Computed values

tetragonal SnAgNiPd (I-4m2, No. 119) was studied in DFT-PBEsol, where its near-Fermi-level density of states (DOS, window half-width ≈ 0.2 eV) equals 0.488 states/eV per atom, its average band velocity magnitude at EF equals 7.270 10⁵ m/s, its elastic constant C11 equals 216.0 GPa, its elastic constant C12 equals 95.45 GPa, its elastic constant C13 equals 155.7 GPa and its elastic constant C33 equals 154.8 GPa.
rhombohedral V3C2 (R-3c, No. 167) was studied in MACE-MPA-0 (machine-learned potential), where its G_VRH equals 117.3 GPa, its Young's modulus E in the Hill approximation equals 311.3 GPa, its elastic constant C11 equals 460.1 GPa, its elastic constant C12 equals 222.2 GPa, its elastic constant C13 equals 235.8 GPa and its elastic constant C33 equals 399.6 GPa.
Within r2SCAN+rVV10, orthorhombic Al3Ag (Cmcm, No. 63) is found to have a near-Fermi-level density of states (DOS, window half-width ≈ 0.2 eV) of 0.351 states/eV per atom.
rhombohedral AlNi2Ca (R-3m, No. 166) was studied in DFT (r2SCAN), where its resistivity ρ at 300 K equals 12.0 uOhm cm.
Within DFT-PBEsol, YC (R-3m) (on the lattice of YB) is found to have a calculated band gap of 0.00 eV.
Within hybrid DFT (HSE06), cubic GaAlSc6N2 (Fm-3m, No. 225) is found to have an average volume per atom of 16.8 Å^3/atom.
Within hybrid DFT (HSE06), tetragonal RhRuYAs2 (I-4m2, No. 119) is found to have an elastic constant C33 of 247.0 GPa, an elastic constant C44 of 61.82 GPa, a Voigt-Reuss-Hill Poisson ratio ν_VRH of 0.292, a polycrystalline P-wave velocity of 5.515 km/s, a polycrystalline shear wave velocity of 2.989 km/s and a Debye temperature ΘD from the average sound velocity of 385.9 K.
cubic sodium auride (NaAu) (Fm-3m, No. 225) was studied in optPBE-vdW (remark: without LO-TO splitting), where its maximum zone-center phonon frequency (no LO-TO splitting) equals 140 cm-1.
Within DFT-PBEsol, AgBC4P2N2 (Cmm2) is found to have a directionally averaged hole effective mass (harmonic mean) of 1.694 m_0 and a highest Γ-point phonon frequency of the simulation cell of 2260 cm-1.
Within LDA+U, CuAgCoBr4 (I-4) (+3% uniaxial strain along [110]) is found to have a largest on-site spin moment of 2.626 Bohr magnetons.
Within hybrid DFT (HSE06), Mg2Cd4S5Se (Pmm2) is found to have a calculated band gap of 1.46 eV.
trigonal Ga2ZnCu2Mg (P-3m1, No. 164) was studied in PET-MAD-S 1.6 (machine-learned potential) (remark: without LO-TO splitting), where its maximum zone-center phonon frequency (no LO-TO splitting) equals 253 cm-1.
Within PET-OMat-S (machine-learned potential), BaCuInSn (R3m) is found to have an average volume per atom of 29.7 Å^3/atom.
Cd2Sb2O7 (C2/m) was studied in hybrid DFT (HSE06), where its average volume per atom equals 15.7 Å^3/atom.
Within DFT-PBEsol, rhombohedral Ta2NbC2 (R-3m, No. 166) is found to have a lowest Γ-point phonon frequency excluding acoustic modes (imaginary reported as negative) of 107.3 cm-1.
SO2 (P21) was studied in r2SCAN+D3(BJ) (remark: without LO-TO splitting), where its maximum zone-center phonon frequency (no LO-TO splitting) equals 1322 cm-1. In experiments on SO2 (Aea2), the highest zone-centre phonon is 1322 cm⁻¹ (infrared absorption).
rhombohedral InAu2Ba (R-3m, No. 166) was studied in r2SCAN+rVV10, where its near-Fermi-level density of states (DOS, window half-width ≈ 0.2 eV) equals 0.497 states/eV per atom and its average band velocity magnitude at EF equals 6.818 10⁵ m/s.
monoclinic CdZn2Mg2S2Te3 (Cm, No. 8) was studied in DFT (LDA), where its directionally averaged hole effective mass (harmonic mean) equals 0.445 m_0.
tetragonal SnSrLi2Te4 (I-42m, No. 121) was studied in DFT (LDA), where its average volume per atom equals 29.7 Å^3/atom.
Within hybrid DFT (HSE06), orthorhombic Sc4AsSe3 (Cmmm, No. 65) (+2% (001) biaxial strain) (remark: without LO-TO splitting) is found to have a maximum zone-center phonon frequency (no LO-TO splitting) of 267 cm-1.
Within HSEsol, WTi3Si2Ge2 (Pmmm) is found to have a calculated band gap of 0.00 eV.
rhombohedral Hf2PS2 (R-3m, No. 166) was studied in r2SCAN+D3(BJ), where its near-Fermi-level density of states (DOS, window half-width ≈ 0.2 eV) equals 0.304 states/eV per atom.
Within DFT (r2SCAN), rhombohedral Mg4HgSTe4 (R3m, No. 160) is found to have an effective mass of electrons of 0.14 m_0.
tetragonal Ga3Y6Mg2Si (I4mm, No. 107) (-0.8% (001) biaxial strain) was studied in HISS, where its near-Fermi-level density of states (DOS, window half-width ≈ 0.4 eV) equals 0.460 states/eV per atom, its strain energy equals 1.049 meV per atom and its mean in-plane normal stress in the tension-positive convention equals -0.755 GPa.
chalcopyrite copper gallium disulfide was studied in DFT (r2SCAN), where its lowest Γ-point phonon frequency excluding acoustic modes (imaginary reported as negative) equals 83.68 cm-1.
orthorhombic TaZrHf2Si2 (Fmm2, No. 42) was studied in hybrid DFT (HSE06), where its calculated band gap equals 0.00 eV.
orthorhombic TiZr2HfO8 (Cmm2, No. 35) was studied in DFT (LDA), where its E_form equals -3.68 eV per atom.
monoclinic Al5Ni (C2/m, No. 12) was studied in DFT-PBEsol, where its average volume per atom equals 14.6 Å^3/atom.
M-type yttrium orthotantalate (uniaxial strain ∥ [100]: +3%) was studied in PET-OMAD-S (machine-learned potential), where its lowest Γ-point phonon frequency excluding acoustic modes (imaginary reported as negative) equals 101.7 cm-1.
cubic InAuAgCa (F-43m, No. 216) was studied in hybrid DFT (HSE06), where its calculated band gap equals 0.00 eV.
Within rVV10, triclinic TiHf2Se3S3 (P1, No. 1) (remark: doubtful: the gap is so narrow that the bands may be inverted) is found to have a directionally averaged hole effective mass (harmonic mean) of 0.313 m_0.
monoclinic AuRbO2 (C2/m, No. 12) (same cell size and shape as KAuO2) was studied in HSE06+BSE, where its binding energy Eb of the lowest-energy direct exciton equals 1.895 eV.